Calculations on monoclinic Co$_{3}$Ir$_{5}$Ru$_{4}$ (C2) with r2SCAN+rVV10 yield a DOS near E$_{F}$ (about ±0.4 eV) of 1.022 states/eV per atom, a near-E$_{F}$ spin polarization of -12.42 % and a largest local magnetic moment (spin contribution) of 1.709 μB.

With DFT (PBEsol), we obtain for a sheet of HfNbS2Te2 (P2/m) (2 layers) a DOS near E$_{F}$ (about ±0.2 eV) of 0.569 states/eV per atom.

Calculations on the (110) facet of monoclinic CoGe$_{4}$Pt$_{2}$ (C2/m) (9.5 Å thin film) with HSE06 hybrid DFT (remark: doubtful: it includes the strain energy of another functional's geometry) yield a surface energy σ of 1.21 J/m².

Calculations on Sc2CrO6 (I-42m) with DD-r2SCANH yield a calculated electronic band gap of 3.56 eV.

With HSE06 hybrid DFT, we obtain for the neutral B interstitial in cubic CaIr$_{4}$Y (F$\bar{4}$3m) (periodic cell with 24 atoms) a DOS near E$_{F}$ (about ±0.4 eV) of 0.500 states/eV per atom.

Calculations on the (010) facet of orthorhombic Au$_{5}$Hf (Cmmm) (12.0 Å thin film) with vdW-DF-C09 yield a DOS near E$_{F}$ (about ±0.2 eV) of 0.541 states/eV per atom.

Calculations on triclinic BaI$_{4}$O$_{12}$Pd (P1) with HSE06 hybrid DFT yield a lattice parameter a of 5.964 Å, a b-axis lattice constant of 7.444 Å and a c-axis lattice parameter of 8.154 Å.

With r2SCAN+D3(BJ), we obtain for Sn2SSe3 (P2/m) a volume per atom of 25.5 Å^3/atom.

Calculations on ZrAu2Al (P63/mmc) with EAM (force field) yield a C$_{44}$ of 15.88 GPa, a Poisson's ratio ν$_{H}$ in the Hill approximation of 0.432, a speed of sound (longitudinal, polycrystalline) of 3.297 km/s, an aggregate shear-wave velocity V$_{S}$ of 1.144 km/s and an elastic Debye temperature θ$_{D}$ of 142.1 K.

With DFT-LDA, we obtain for Nb-site Mo (site 2 of 2) in hexagonal CN$_{4}$Nb$_{3}$Ta$_{2}$ (P$\bar{6}$m2) (sublattice concentration 1/12) (remark: doubtful: it includes the strain energy of another functional's geometry) a substitution energy E$_{sub}$ of 1.14 eV.

With PET-OMat-S (machine-learned potential), we obtain for trigonal ordered Sr$_{0.5}$Ca$_{0.5}$AuSn (P$\bar{3}$m1) a formation enthalpy of -0.72 eV atom⁻¹.

With HISS, we obtain for orthorhombic Al$_{2}$InN$_{3}$ (Imm2) a calculated electronic band gap of 3.77 eV.

With Hartree-Fock, we obtain for AuAsO4 (I-4) a calculated maximum bandgap in the neighbourhood of the Fermi energy of 13.07 eV and a calculated HOMO-LUMO gap of 13.07 eV.

Calculations on the (100) surface of CaIn2Ga2 (I4/mmm) (4.6 Å film) with r2SCAN meta-GGA yield a ⟨d$_{NN}$⟩ of 2.803 Å, a vertical distance between the film's topmost and bottommost nuclei of 2.670 Å and a minimum distance between any two atoms of 2.591 Å.

With HISS, we obtain for the (010) facet of orthorhombic S$_{3}$SnZr (Pnma) (7.4 Å thin film) a calculated electronic band gap of 2.52 eV. Measurements on bulk S3SnZr (Pnma) find a band gap of 1.21 eV (powder, optical measurement).

Calculations on the (10-10) surface of RuZn2Si (P63/mmc) (10.3 Å film) with HSE06 hybrid DFT (remark: doubtful: it includes the strain energy of another functional's geometry) yield a surface energy σ of 1.96 J/m².

Calculations on A15 SnV$_{3}$ with HSE06 hybrid DFT yield a DOS near E$_{F}$ (about ±0.4 eV) of 0.866 states/eV per atom.

With DFT (PBEsol), we obtain for monoclinic Pd$_{3}$Ti$_{2}$ (C2/m) a lattice parameter a of 4.683 Å, a b-axis lattice constant of 14.11 Å and a c-axis lattice parameter of 4.563 Å.

With r2SCAN meta-GGA, we obtain for a neutral Ge vacancy in AgAlGeSe4 (I-4) (35-atom cell) an average displacement of first-nearest-neighbor atoms away from the defect site of -0.441 Å and a max. displacement of host atoms of 0.727 Å.

Calculations on a neutral Zn-site vacancy in hexagonal Rh$_{2}$YZn$_{3}$ (P6/mmm) (periodic cell with 36 atoms) with r2SCAN meta-GGA yield an average displacement of first-nearest-neighbor atoms away from the defect site of -0.047 Å and a max. displacement of host atoms of 0.089 Å.

With r2SCAN+D4, we obtain for an atomically thin sheet of monoclinic Al$_{2}$S$_{2}$Se (C2/m) (4L) an electron affinity of 3.55 eV.

With r2SCAN meta-GGA, we obtain for N-site As (next to 2 Al and 2 Ga) in monoclinic Al$_{2}$Ga$_{3}$N$_{2}$P$_{3}$ (Cm) (sublattice concentration 1/6) a lattice parameter a of 12.08 Å, a b-axis lattice constant of 3.634 Å, a c-axis lattice parameter of 8.866 Å, an average distance from the impurity site to the 4 nearest atoms of 2.401 Å and a relative change in mean atomic volume of 5.015 %.

Calculations on a neutral Y vacancy in a sheet of YHBrI (36-atom cell) with HSE06 hybrid DFT yield a vertical height h between the lowest and highest atoms of 4.041 Å, an average displacement of first-nearest-neighbor atoms away from the defect site of -0.116 Å and a max. displacement of host atoms of 0.531 Å.

With r2SCAN+rVV10, we obtain for a sheet of Mg3H4Si2O9 (P31m) (1 layer) a calculated electronic band gap of 4.11 eV.

With HSE06 hybrid DFT, we obtain for monoclinic Ba$_{2}$Bi$_{2}$In$_{3}$ (C2/m) a calculated electronic band gap of 0.00 eV.

With PET-MAD-S 1.6 (machine-learned potential), we obtain for the (010) facet of monoclinic AgCuGeSe$_{3}$ (Cc) (18.1 Å thin film) a surface energy σ of 0.33 J/m².

Calculations on Sc-site Cd in tetragonal MgNOSc (P4/mmm) (sublattice concentration 1/8) with MACE-MPA-0 (machine-learned potential) yield a substitution energy E$_{sub}$ of 5.12 eV.

Calculations on Ge substituting for Sn in SnB2O3F2 (P31m) (1 in 8) with HSE06 hybrid DFT yield a calculated maximum bandgap in the neighbourhood of the Fermi energy of 5.816 eV and a calculated HOMO-LUMO gap of 5.816 eV. In the lab, undoped SnB2O3F2 (P31m) shows a band gap of 5.1 eV (powder, UV-vis reflectance).

Calculations on the (100) surface of La5GaSe4 (I4/m) (14.4 Å film) with r2SCAN meta-GGA yield a calculated electronic band gap of 0.00 eV.

With r2SCAN meta-GGA, we obtain for tetragonal AlBiHf$_{2}$Pt$_{2}$ (I$\bar{4}$2d) a direction-averaged hole mass m$_{h}$ (harmonic mean) of 0.475 m₀.

With BEEF-vdW, we obtain for monoclinic Co$_{7}$Nb$_{2}$ (C2/m) a DOS near E$_{F}$ (about ±0.2 eV) of 1.423 states/eV per atom, a near-E$_{F}$ spin polarization of -52.72 % and a largest local magnetic moment (spin contribution) of 1.052 μB.

Calculations on the (100) facet of monoclinic GaI$_{5}$Na$_{4}$ (C2/m) (13.1 Å thin film) with HSE06 hybrid DFT yield an electron affinity of 1.97 eV.